Calculated properties

- monoclinic La4Ru4AlGa in C2, ε_biax = +1.2% in the (100) plane: DFT (r2SCAN) cell parameter a 10.07 Å, unit cell dimension b 6.002 Å, lattice constant c 7.976 Å, density 7.830 g cm⁻³, mean nearest-neighbour (NN) spacing 2.585 Å, shortest bond length from Ru to its first coordination sphere 2.563 Å
- tetragonal SrNiGa6 in P4/mmm: DFT (r2SCAN) C33 147.0 GPa, C44 44.25 GPa, VRH Poisson's ratio 0.248, longitudinal sound velocity vl (polycrystalline) 4.599 km s⁻¹, transverse sound velocity vt of the polycrystalline aggregate 2.661 km s⁻¹, elastic Debye temperature θD 333.9 K
- CaLa2MnO6 in R-3: DFT (PBEsol) polycrystalline shear modulus in the Voigt-Reuss-Hill approximation 48.72 GPa, isotropic Young's modulus in the Voigt–Reuss–Hill (VRH) scheme 130.5 GPa, C11 235.2 GPa, C12 96.25 GPa, C13 81.59 GPa, C33 227.9 GPa
- rhombohedral Ta2Co3Ir in R-3m: DFT (PBEsol) cell volume per atom 13 Å³/atom
- tetragonal Ba2MgWO6 in P4/mmm, P4/mmm atomic arrangement with 67% mixed pairs: DFT (r2SCAN) cell volume per atom 14 Å³/atom [experiment: Ba2MgWO6 (Fm-3m): volume = 13.32 Å³/atom (diffraction)]
- rhombohedral TiInBr6 in R-3: DFT (PBEsol) bulk modulus B 24 GPa
- triclinic Sr5MoCr4O15 in P1: DFT (r2SCAN) net spin moment 0.0 μ_B/atom
- Ba2MoAgO6 in C2/m: DFT (PBEsol) density of states within about 0.2 eV of the Fermi energy 0.346 states/eV per atom
- orthorhombic SrSn2Se3 in Immm, uniaxially strained by -1.2% along [010]: hybrid DFT (HSE06) distance from Se to its farthest first-shell neighbor 3.115 Å, strain averaged over the two transverse directions 0.142 %
- RuPd3Pt2Si3 in Amm2: hybrid DFT (HSE06) lowest q = 0 optical phonon frequency ν_opt (minus sign if imaginary) 56.24 cm⁻¹
- trigonal Ti2PtS6 in P-3m1: r²SCAN+D3(BJ) cell volume per atom 19 Å³/atom
- Ruddlesden-Popper Sr2SnO4 in I4/mmm, at 3 GPa: vdW-DF-cx reciprocal of the direction-averaged inverse hole effective mass 1.323 mₑ
- tetragonal ZrTiFe2Ir2Al2 in P-4m2: HLE17 computed smallest direct gap 0.163 eV
- cubic Co21Ga2B6 in Fm-3m, at p = 8 GPa: DFT (PBEsol) computed energy gap 0.0 eV
- orthorhombic Si5Ge4Sn in Imm2, uniaxially strained by -1.2% along [001]: GFN1-xTB (tight binding) strain energy Es 0.753 meV per atom, uniaxial stress (tension positive) -0.820 GPa
- rhombohedral BaGa2B2O7 in R32: TM (remark: doubtful) reciprocal of the direction-averaged inverse hole effective mass 8.202 mₑ